Computed values

Task: estimate the PBE0@PBE result for tetragonal ordered Sn0.5Ge0.5O2 (P-421m, tetragonal).
Answer: calculated smallest direct gap 3.548 eV

Task: estimate the PBE0 result for a (11-20) slab of rhombohedral potassium yttrium fluoride KYF4 (R-3m, rhombohedral) (t_film = 4.0 Å).
Answer: calculated smallest direct gap 9.121 eV

As measured, Nb2O5 (orthorhombic, Pbam) has a band gap of 3.5 eV.
Q: What does HSE06@PBE give for Nb2O5 (Pmmn)?
A: The calculated smallest direct gap is 4.922 eV.

Q: What does LDA give for a sheet of SnHgSeTe (R3m) (1 layer)?
A: The calculated smallest direct gap is 0.338 eV.

Experimentally, bulk PbF2 (CaF2 type, Fm-3m) has a band gap of 5.0 eV (approximate).
Q: What does PBEsol give for the (001) surface of PbF2 (P212121) (16.1 Å film)?
A: The calculated smallest direct gap is 4.163 eV.

In the lab, bulk TiO2 (anatase, I41/amd) shows a smallest direct gap of 3.98 eV (experiment quoted from earlier work).
Task: estimate the HSE03 result for a (100) slab of TiO2-II (t_film = 6.9 Å).
Answer: calculated smallest direct gap 3.727 eV

In experiments on bulk HgTe (F-43m), the band gap is 0 eV (a semimetal, at an unstated temperature).
Q: What does SCAN give for a (110) slab of cubic HgTe (F-43m, cubic) (t_film = 7.1 Å)?
A: The calculated smallest direct gap is 0.708 eV.

Q: What does revPBE+D3(BJ) give for an atomically thin sheet of orthorhombic magnesium tin oxide MgSn2O3 (Cmc21, orthorhombic) (1 ML)?
A: The calculated smallest direct gap is 1.747 eV.

Task: estimate the r²SCAN result for a (001) slab of orthorhombic calcium iodide CaI2 (Pnnm, orthorhombic) (t_film = 9.1 Å).
Answer: calculated smallest direct gap 4.378 eV

Task: estimate the r²SCAN result for a (100)-oriented slab of ordered Hf0.5Ti0.5O2 (film thickness ~12 Å, plane indexed on the ordered lattice, Se replacing the outermost O atoms).
Answer: calculated smallest direct gap 1.512 eV

Q: What does r²SCAN give for orthorhombic HPbOBr (Pnma, orthorhombic)?
A: The calculated smallest direct gap is 3.644 eV.

Q: What does HSE06@PBE give for an atomically thin sheet of trigonal ordered In0.5Ga0.5Se0.5Te0.5 (P3m1, trigonal) (2-layer slab)?
A: The calculated smallest direct gap is 1.743 eV.

In experiments on In2O3 (Ia-3), the optical gap is 3.75 eV (direct, undoped).
Task: estimate the HSE06@PBE result for a (0001) slab of corundum-type In2O3 (t_film = 9.7 Å).
Answer: calculated smallest direct gap 2.809 eV

As measured, HInO2 (Pmn21) has an optical gap of 3.7 eV (at an unstated temperature, by diffuse reflectance, on a powder).
Q: What does HSE06@PBE give for the (100) surface of HInO2 (Pmn21) (8.2 Å film)?
A: The calculated smallest direct gap is 3.130 eV.

Task: estimate the HSE06@PBE result for an atomically thin sheet of monoclinic Mo3SeS5 (Cm, monoclinic) (1 ML).
Answer: calculated smallest direct gap 2.272 eV

When AlGa2N3 (alloy, P63mc) is measured, the band gap is 4.09 eV (film, photoluminescence peak).
Q: What does HSEsol give for AlGa2N3 (P-3m1)?
A: The calculated smallest direct gap is 3.718 eV.